HSE06@PBE predicts that Ta2O5 (space group Cmmm) has a theoretical smallest valence-to-conduction band gap at the same k-point of 4.520 eV. In experiments on Ta2O5 (Amm2), the band gap is 4.0 eV (powder, diffuse reflectance).

PBE gives ScInGa2O6 (space group P-3m1) (+1% biaxial strain in the (0001) plane) a theoretical smallest valence-to-conduction band gap at the same k-point of 2.330 eV.

HSE06@PBE predicts that orthorhombic As2O5Si (space group No. 36) has a theoretical smallest valence-to-conduction band gap at the same k-point of 4.308 eV.

RPBE gives tetragonal Ga2LaO6Y (space group No. 123) a theoretical smallest valence-to-conduction band gap at the same k-point of 3.508 eV.

PBE0 gives tetragonal O9Pb3SnTi2 (space group No. 123) a theoretical smallest valence-to-conduction band gap at the same k-point of 3.650 eV.

GW (G₀W₀@PBE) gives WMoSSe3 (space group P3m1) (-1% biaxial strain in the (0001) plane) a theoretical smallest valence-to-conduction band gap at the same k-point of 1.972 eV.

PBE+D3(BJ) gives rhombohedral MoS8W3 (space group No. 160) (under biaxial strain of -1.5% in the (0001) plane) a theoretical smallest valence-to-conduction band gap at the same k-point of 1.508 eV. Experiment gives Mo0.25W0.75S2 (alloy, P63/mmc) a band gap of 2.27 eV (1 layer, 300 K, scanning tunnelling spectroscopy).

r²SCAN0 gives monoclinic O5TiW (space group No. 6) (under 7.5 GPa pressure) a theoretical smallest valence-to-conduction band gap at the same k-point of 3.421 eV.

HSE06@PBE predicts that PbSbS2Br (space group C2/m) (+2% uniaxial strain along [100], other dimensions held) has a theoretical smallest valence-to-conduction band gap at the same k-point of 2.052 eV.

r²SCAN+D3(BJ) predicts that RbLaSn2O6 (space group P4/mmm) has a theoretical smallest valence-to-conduction band gap at the same k-point of 2.610 eV.

PBE+D4 predicts that trigonal AlGaN2 (space group No. 156) (under biaxial strain of +3.6% in the (0001) plane) has a theoretical smallest valence-to-conduction band gap at the same k-point of 1.952 eV.

HSE06 predicts that cubic strontium titanium trioxide (under biaxial strain of -0.75% in the (001) plane) has a theoretical smallest valence-to-conduction band gap at the same k-point of 3.717 eV. Experimentally, unstrained SrTiO3 (perovskite, Pm-3m) has a smallest direct gap of 3.75 eV (ellipsometry).